Simulation summary

r²SCAN+rVV10 run on Tl2Sb2S (R-3m) finished: density ρ = 7.11 g cm⁻³, crystal binding energy relative to isolated atoms = 2.90 eV per atom, N(EF) = 0.12 per eV per atom
r2SCAN run on NH4P (P21/c) finished: calculated band gap Eg = 3.68 eV
r²SCAN+rVV10 run on β-zinc pyrovanadate (C2/m) finished: density ρ = 4.36 g cm⁻³, formation energy with respect to competing phases = 14 meV per atom, crystal binding energy relative to isolated atoms = 5.27 eV per atom
r²SCAN+U+rVV10 run on LiVBr4 (P21/c) finished: density ρ = 4.29 g cm⁻³, formation energy with respect to competing phases = 53 meV per atom
r²SCAN+rVV10 run on lithium perchlorate (P-1) finished: average volume per atom = 12.0 A^3/atom; vs measured: LiClO4 (Pnma): volume 11.91 Å³/atom (173 K, diffraction)
PBE run on MnFe2F9 (P4/mmm) finished: maximum on-site magnetic moment = 3.81 μB, μ0M = 0.01 T, absolute spin polarisation at the Fermi level = 25 %, energy by which FM order is favored over the best competing order = -81.9 meV per magnetic atom
PBE run on La4ScMg3 (Cmmm) finished: modulus of elasticity in shear = 19 GPa, Young's modulus = 48 GPa
r²SCAN+U, with Eu²⁺ and U = 5 eV run on EuGa2Se4 (Cccm) finished: position of the lowest unoccupied 4f level (r2SCAN+U) = 10.1 eV, highest filled 4f level in r2SCAN+U = -0.4 eV